LaPdGa₃(100) surface in I-4m2, no. 119, 6.3 Å thick layer by LDA => mean distance to the closest neighbouring atom 2.604 Å, vertical distance between the film's topmost and bottommost nuclei 4.873 Å, minimum distance between any two atoms 2.408 Å
HfSeTe in P3m1, no. 156, nanosheet, 3L by PBE+D3(BJ) => mean distance to the closest neighbouring atom 2.734 Å, thickness between the outermost atoms 16.16 Å, mean layer spacing 6.389 Å
Mo2S3Se in R3m, Fe substituting for Mo (next to 6 S), 1 in 8 by MACE-MPA-0 (machine-learned potential) (remark: doubtful: it includes the strain energy of another functional's geometry) => substitution energy 2.39 eV
chalcopyrite ZnGeAs₂, neutral vacant Ge site, 32-atom cell, chemical potentials of the pure elements by r²SCAN (remark: doubtful: it includes the strain energy of another functional's geometry) => ΔEf 3.41 eV
rock-salt AlAs in Fm-3m, (001) surface, 13.1 Å film by SCAN (remark: doubtful) => N(E) within ~0.2 eV of EF 0.365 states/eV per atom
WZrSi2 in Pmc21, (010) surface, 5.0 Å film by GGA-PBE => mean distance to the closest neighbouring atom 2.528 Å, vertical distance between the film's topmost and bottommost nuclei 4.334 Å, minimum distance between any two atoms 2.410 Å
CoSbO4 in Imma, (110) surface, 4.2 Å film by PBE+rVV10L => E_vac − E_CBM 5.20 eV
GaAlAsSb in P3m1 by GGA-PBEsol => lattice parameter a 4.173 Å, unit cell dimension c 6.886 Å, ρ_calc 4.692 g/cc, mean distance to the closest neighbouring atom 2.520 Å, minimum distance between any two atoms 2.473 Å
GeBi₂Te₄ in R-3m, no. 166, nanosheet, 1L nanosheet by SCAN => calculated band gap Eg 1.07 eV [experiment: bulk GeBi2Te4 (trigonal, R-3m): band gap = 0.19 eV]
Al₄Ga₂PAs₂Sb₃ in Pm, no. 6 by LDA => calculated band gap Eg 0.59 eV
Li₅In₄(11-20) surface in P-3m1, no. 164, 7.1 Å thick layer by GGA-PBEsol => N(E) within ~0.2 eV of EF 0.371 states/eV per atom
Pb₄S₂SeTe(100) surface in C2/m, no. 12, 21.1 Å thick layer by HSE06@PBE => E_vac − E_CBM 4.32 eV
Ga₂PAs(11-20) surface in P3m1, no. 156, 7.8 Å thick layer by LDA+SOC => E_vac − E_CBM 4.10 eV
Pt6LiPd3 in Pm by LAK => calculated band gap Eg 0.00 eV
Bi₃SbS₂Te₄(010) surface in Cm, no. 8, 8.4 Å thick layer by LDA => calculated Eg (direct) 0.474 eV
TaSb₂(001) surface in C2/m, no. 12, 14.3 Å thick layer by GGA-PBEsol => N(E) within ~0.2 eV of EF 0.417 states/eV per atom
Sc₅In₃N₈ in Cmm2, no. 35 by PET-MAD-S 1.6+D3(BJ) (machine-learned potential) => Debye temperature from elastic constants 674.1 K
Hf3TiN4 in R-3m, C substituting for N (next to 6 Hf), 1 in 16 by SCAN => N(E) within ~0.4 eV of EF 0.314 states/eV per atom
Hf₂ZrW₂N₅ in Imm2, no. 44 by r²SCAN => N(E) within ~0.4 eV of EF 0.309 states/eV per atom
15R-ZnS(11-20) surface, 7.7 Å thick layer by GGA-PBE => calculated band gap Eg 2.54 eV [experiment: bulk ZnS (phase not stated): band gap = 3.6 eV (300 K)]
A15 Ta₃Ge, neutral vacant Ge site, 32 atoms/cell by GGA-PBE => N(E) within ~0.4 eV of EF 1.005 states/eV per atom
In6SbAs2P3 in P31m, (10-10) surface, 19.5 Å film by revPBE+D3(BJ) (remark: doubtful: it includes the strain energy of another functional's geometry) => surface energy γ 0.74 J m⁻²
SiO₂(010) surface in Cc, no. 9, 4.4 Å thick layer by HSE06@PBE => calculated band gap Eg 7.27 eV [experiment: bulk SiO2 (amorphous, fused silica): band gap = 9.0 eV (298 K)]
CoRu(11-20) surface in R-3m, no. 166, 5.2 Å thick layer by GGA-PBEsol => surface energy γ 3.01 J m⁻²
Li₂AuGa(110) surface in F-43m, no. 216, 10.9 Å thick layer by r²SCAN+SOC => N(E) within ~0.2 eV of EF 0.334 states/eV per atom
Ge in P63/mmc, (0001) surface, 7.4 Å film by GGA-PBEsol => N(E) within ~0.2 eV of EF 0.481 states/eV per atom
TaNbP2 in Cm, W substituting for Nb (site 1 of 3), 1 in 9 by GGA-PBEsol => N(E) within ~0.4 eV of EF 0.220 states/eV per atom
Al₃PAs₂(11-20) surface in P3m1, no. 156, 8.0 Å thick layer by r²SCAN => surface energy γ 0.89 J m⁻²
Hf₄TaS₆Te₄ in P-3m1, no. 164, neutral native Te interstitial, 45-atom cell, chemical potentials of the pure elements by PET-MAD-S 1.6 (machine-learned potential) (remark: doubtful: it includes the strain energy of another functional's geometry) => ΔEf 3.21 eV
Ti₂CN(11-20) surface in R-3m, no. 166, 7.5 Å thick layer by r²SCAN => work function 3.57 eV
BiI in P-1, no. 2 by LDA => calculated largest eigenvalue gap in the neighborhood of the Fermi level 0.421 eV, calculated HOMO-LUMO energy gap ΔEHL 0.421 eV [experiment: BiI (C2/m): band gap = 0.17 eV (roughly, a direct gap, at 80 K, by angle-resolved photoemission, on a single crystal)]
CoPtSi₂(010) surface in Pmc2₁, no. 26, 5.9 Å thick layer by PW91 => work function 4.76 eV